We ran PBEsol on a (100)-oriented surface of AlInCu2Se4 (space group I-42m) (t_film = 8.5 Å) and found that its IP is 4.8 eV.
When Ru4CoRh3 (space group P2/m) is calculated with PBEsol+DMFT, the largest paramagnetic-state d-shell local moment at long times is 0.587 μ_B, the largest instantaneous d-shell magnetic moment is 1.632 μ_B and the quasiparticle mass renormalisation is 1.400.
When ScYAsTe (space group R3m) is calculated with PBEsol, the lowest optical phonon frequency at Γ (imaginary shown as negative) is 117.5 cm⁻¹.
When the (100) surface of V8AlGe2 (space group C2/m) (10.8 Å film) is calculated with PBEsol, the surface energy per unit area is 2.3 J/m².
We ran mBEEF on a (101)-oriented surface of Al4Ag (space group I4/mmm) (t_film = 11.4 Å) (remark: doubtful) and found that its density of states within about 0.2 eV of the Fermi energy is 0.397 states/eV per atom.
When the neutral H_i defect in IrSrSi (space group P4/nmm) (24-atom simulation cell, with respect to the elemental phases) is calculated with LDA (remark: doubtful: it includes the strain energy of another functional's geometry), the ΔEf is -0.7 eV.
When a (100)-oriented surface of NiRb2As2 (space group Cmcm) (t_film = 10.2 Å) is calculated with PBEsol, the work function φ is 2.7 eV.
We ran HISS on a (100)-oriented surface of ZrCuNaTe3 (space group Pnma) (t_film = 7.4 Å) and found that its CBM depth below vacuum is 3.4 eV.
When Ag substituting for Au in La3Au3Sb4 (space group I-43d) (1 in 12) is calculated with HSE06, the computed largest Eg near the Fermi energy is 0.853 eV and the computed E_LUMO − E_HOMO is 0.853 eV. Measurements on undoped La3Au3Sb4 (I-43d) find a band gap of 0.15 eV (polycrystal, optical reflectivity).
We ran LDA on CdRbSbBr5Cl (space group P1) (remark: doubtful: it includes the strain energy of another functional's geometry) and found that its alloy formation enthalpy from the P312 parent compounds RbCdSbCl6 and RbCdSbBr6 is -1.510 meV/atom.
When Ga5N3As2 (space group C2) is calculated with HSE06, the computed energy gap is 1.5 eV.
When a (110)-oriented surface of MoPAs (space group C2/m) (t_film = 11.8 Å) is calculated with r²SCAN+SOC (remark: doubtful: it includes the strain energy of another functional's geometry), the surface energy per unit area is 1.3 J/m².